Simulation summary

As measured, SeZn (F-43m) has a hole mobility of 28 cm²/(V s) (300 K, undoped). As measured, unstrained SeZn (F-43m) has an electron mobility of 600 cm²/(V s) (295 K). wurtzite SeZn (ε_[1-100] = +3%, uniaxial) was studied in PBEsol on HSE06 bands+SOC, where its spherically averaged electron mobility μn (300 K) equals 712.0 cm²/(V s), its μe along the stress axis at room temperature equals 703.4 cm²/(V s), its average electron mobility perpendicular to the stress at room temperature equals 716.2 cm²/(V s), its direction-averaged hole drift mobility at room temperature equals 72.34 cm²/(V s), its hole mobility along the stress direction at room temperature equals 38.90 cm²/(V s) and its mean transverse hole mobility μh (⊥ loading axis, T = 300 K) equals 89.05 cm²/(V s).
Within r²SCAN, BiSeO [I4/mmm] (at 4 GPa) (remark: without LO-TO splitting) is found to have a highest phonon wavenumber at q = 0 (without LO–TO splitting) of 416 cm-1.
Hg3Pb3SeTe5 [No. 25] was studied in r²SCAN, where its ρ_calc equals 6.694 g/cc, its ⟨dNN⟩ equals 2.916 angstrom, its unit-cell edge length a equals 4.698 angstrom, its unit cell dimension b equals 4.791 angstrom, its c lattice constant equals 21.39 angstrom and its mean distance between the lead site and the 4 closest atoms equals 3.108 angstrom.
GaNSc3 [No. 221] was studied in PET-OMAD-S (machine-learned potential), where its vL (polycrystal) equals 7.120 km/s, its aggregate shear-wave velocity VS equals 4.332 km/s and its Debye temperature from elastic wave velocities equals 561.9 K.
rhombohedral KNbO3 ((11-20) in-plane biaxial strain of +2.4%, no out-of-plane cell relaxation) was studied in r²SCAN, where its ⟨dNN⟩ equals 2.059 angstrom, its shortest center-to-vertex distance in the K coordination polyhedron equals 2.781 angstrom and its longest K–neighbour distance in the first coordination sphere equals 3.021 angstrom.
Within r²SCAN, In2KSe4Ta [No. 121] is found to have a hole effective mass (harmonic mean over directions) of 0.523 mₑ and a highest Γ-point phonon frequency of the simulation cell of 275.6 cm-1.
BaCuSi2P3 [P21/m] was studied in r²SCAN, where its ΔEf equals -0.58 eV atom⁻¹.
Within r²SCAN, AgAlSiS4 [I-4] is found to have a conduction-band effective mass of 0.59 mₑ.
HfS4Sn [No. 65] was studied in HSE06 (remark: doubtful), where its calculated direct band gap equals 0.299 eV.
ordered Mg0.75Zn0.25Ge2 [No. 166] was studied in r²SCAN, where its mean density of states in a window of roughly ±0.4 eV centred on EF equals 0.203 states/eV per atom.
AuGaLiSc [No. 216] was studied in MGGAC, where its calculated band gap Eg equals 0.39 eV.
Al4NbZr [No. 216] was studied in PBEsol, where its V/N equals 16.4 A^3/atom.
AgAsGa2Te2 [No. 119] (lattice parameters set to AgIn2AsTe2 values) was studied in PBEsol, where its calculated band gap Eg equals 0.00 eV.
Within evGW0@r²SCAN, FeRu3Ga12 [Amm2] (+2.4% biaxial strain in the (001) plane) is found to have a calculated band gap Eg of 0.35 eV.
Within HSE06, Te2Ti [No. 227] (remark: without LO-TO splitting) is found to have a highest phonon wavenumber at q = 0 (without LO–TO splitting) of 266 cm-1.
O2Rb2Sr [No. 164] was studied in r²SCAN (remark: doubtful), where its hole effective mass (harmonic mean over directions) equals 1.101 mₑ.
Within PBEsol, K2AcSbSe4 [P2/m] is found to have a lowest zone-center optical phonon frequency (negative if imaginary) of -35.81 cm-1, an ε∞ (isotropic average) of 7.162 and a long-wavelength refractive index n∞ averaged over polarisation directions of 2.676.
Within HSE03, CdCo3Ge2 [No. 191] is found to have a mean density of states in a window of roughly ±0.2 eV centred on EF of 0.308 states/eV per atom and a largest atomic spin magnetic moment of 1.668 μ_B.
B2 RuSi was studied in r²SCAN, where its V/N equals 12.4 A^3/atom.
wurtz-kesterite Cu2S4SiZn ((001)-plane biaxial strain: +0.75%) was studied in r²SCAN, where its E(ε) − E(0) equals 1.005 meV/atom and its avg. in-plane stress (+ = tension) equals 1.192 GPa.
Within PET-MAD-S 1.6 (machine-learned potential), ordered ZnS0.75Se0.25 [No. 156] is found to have a V/N of 20.4 A^3/atom.
In experiments on unstrained O2Sn (P42/mnm), the volume is 11.92 Å³/atom (diffraction). Within SevenNet-l3i5 (machine-learned potential), rutile O2Sn ((100)-plane biaxial strain: +1%) is found to have a V/N of 12.7 A^3/atom.
TeSe2 [C2/m] (+2% uniaxial strain along [001]) was studied in optB88-vdW (remark: without LO-TO splitting), where its highest phonon wavenumber at q = 0 (without LO–TO splitting) equals 172 cm-1.
Within OFR2, BaNi2Pt3 [No. 191] is found to have a mean density of states in a window of roughly ±0.2 eV centred on EF of 0.839 states/eV per atom.